MgAg3Sn (Cmcm); r2SCAN+rVV10; volume 19 A^3/atom
PdCu5Ga2 (Pbam); r2SCAN; volume 13 A^3/atom
SrSmCoO4 (I4mm); HSE06; volume 12 A^3/atom
Hf3Fe8Ga (R3m); r2SCAN; volume 14 A^3/atom
kesterite Ag2ZnGeS4 (I-4); HSE06+D3; volume 21 A^3/atom
InSb3S6 (Cmc21); r2SCAN+rVV10; volume 26 A^3/atom
Nb3C2 (P-3m1); r2SCAN+rVV10; volume 13 A^3/atom
La2Ga2Ge3 (C2/m); r2SCAN; volume 24 A^3/atom
wurtzite-derived Mg2SbN3; r2SCAN; volume 14 A^3/atom
La2CdN (Cmcm); r2SCAN; volume 24 A^3/atom
ThTiO4 (I41/amd); HSE06; volume 15 A^3/atom
Be2TeS (I-42d); r2SCAN+rVV10; volume 18 A^3/atom
Sc3MgAg4 (P4/mmm); PBEsol; volume 19 A^3/atom
LiPt (P-6m2); r2SCAN; volume 14 A^3/atom [observed: volume = 13.62 Å³/atom (diffraction)]
Rb5AgI4 (I4/mmm); r2SCAN+rVV10; volume 48 A^3/atom
Hf2Te (C2/m); vdW-DF-cx; volume 23 A^3/atom
Zn4Al (R-3m); r2SCAN; volume 15 A^3/atom
Nb2Mn3Al (P63/mmc); r2SCAN; volume 15 A^3/atom
NaCuSe2 (P21/c); r2SCAN+rVV10; volume 21 A^3/atom
Laves phase Ti2Ni3Si; r2SCAN; volume 12 A^3/atom
CsY(SeO3)2 (Pa-3); r2SCAN; volume 17 A^3/atom [observed: volume = 17.10 Å³/atom (298 K, diffraction)]
Zr2CuSb3 (P-4m2); r2SCAN; volume 22 A^3/atom [observed: volume = 22.51 Å³/atom (diffraction)]
MgMoF6 (R-3); r2SCAN+U; volume 13 A^3/atom
HfZrPt6 (P63/mmc); r2SCAN; volume 16 A^3/atom
Na2PdP (Cmcm); PBEsol; volume 20 A^3/atom
K2Ni3F8 (R-3m); r2SCAN+U; volume 15 A^3/atom
Ba2MoO4 (Immm); r2SCAN+U; volume 16 A^3/atom
CaPaF6 (Fm-3m); r2SCAN; volume 22 A^3/atom
MnRh3 (Pm-3m); r2SCAN; volume 14 A^3/atom
monoclinic aluminium niobate (C2/m); r2SCAN; volume 12 A^3/atom
Li4Ag4Sn (I4/mmm); r2SCAN+rVV10; volume 17 A^3/atom
RuZn6 (Fm-3m); r2SCAN; volume 15 A^3/atom